Simulation summary

Formula & Space group & System & Method & Remark & Result & measured \\
\hline
Ba2H6CoO6 & P2_1/c & +2.4% biaxial strain in the (010) plane & DFT (PBE) & - & mean atomic volume 11.3 Å^3/atom & unstrained Ba2H6CoO6 (P21/c): volume = 10.73 Å³/atom (298 K, diffraction) \\
Ni4TiSiO8 & F-43m & +1.6% uniaxial strain along [001] & DFT (r2SCAN) & - & mean atomic volume 9.9 Å^3/atom & - \\
Ba2SrTi3O9 & Amm2 & - & DFT (PBE) & - & calculated band-gap energy 2.29 eV & - \\
ReMoS4 & - & ultrathin sheet & HSE06@PBE & - & calculated band-gap energy 0.96 eV & - \\
GeSi2N4 & Cc & +1% uniaxial strain along [010] & DFT (PBE) & - & elastic strain energy 1.065 meV/atom; applied uniaxial stress (σ > 0 for tension) 3.449 GPa & - \\
GaAlP2 & P-4m2 & - & DFT (PBE) & without LO-TO splitting & highest-frequency Γ mode without LO–TO splitting 423 cm-1 & - \\
CaAl2S4 & Fd-3m & - & PET-OMat-S (machine-learned potential) & - & compression modulus 70 GPa & - \\
AgAuSe & Fddd & - & PET-OMAD-S (machine-learned potential) & - & mean atomic volume 21.9 Å^3/atom & - \\
Cu2ZnSnSSe3 & Cm & +3% biaxial strain in the (001) plane, other dimensions held & hybrid DFT (HSE06) & - & calculated direct gap Eg,dir 0.562 eV & Cu2ZnSn(S0.25Se0.75)4 (alloy, kesterite, I-4): optical gap = 1.1 eV (film, solar cell absorber, S/(S+Se) ratio by EDS, external quantum efficiency) \\
WVS4 & - & ultrathin sheet, +1.5% biaxial strain in its plane & DFT (r2SCAN) & - & work function Φ 6.03 eV & - \\
SnGe2Te3 & P-3m1 & +1.5% uniaxial strain along [11-20] & DFT (PBEsol) & - & a 4.268 Å; c lattice constant 10.41 Å; density ρ 6.482 g/cm³; average distance from each atom to its closest neighbor 2.991 Å; d_min(Ge–first shell) 2.965 Å; distance from Ge to its farthest first-shell neighbor 2.981 Å & - \\
Na2Y2V3O10 & I4/mmm & - & PBE+U & - & mean atomic volume 12.0 Å^3/atom & - \\
RuCo2Si6 & P-3m1 & - & MACE-MPA-0 (machine-learned potential) & - & mean atomic volume 13.7 Å^3/atom & - \\
GaTe & - & sheet, +2% uniaxial strain in its plane, at right angles to a shortest lattice vector & PBEsol+D3(BJ) & - & elastic strain energy 2.759 meV/atom; uniaxial stress (tension positive) 1.219 N/m & - \\
GeSSe & - & ultrathin sheet & MS2 & - & formation energy from the elements -0.21 eV per atom & - \\
Cs4SnGeBr12 & R-3m & +2.25% shear strain between [1-100] and [0001] & DFT (PBEsol) & - & elastic strain energy 0.287 meV/atom; shear stress σs 0.117 GPa & - \\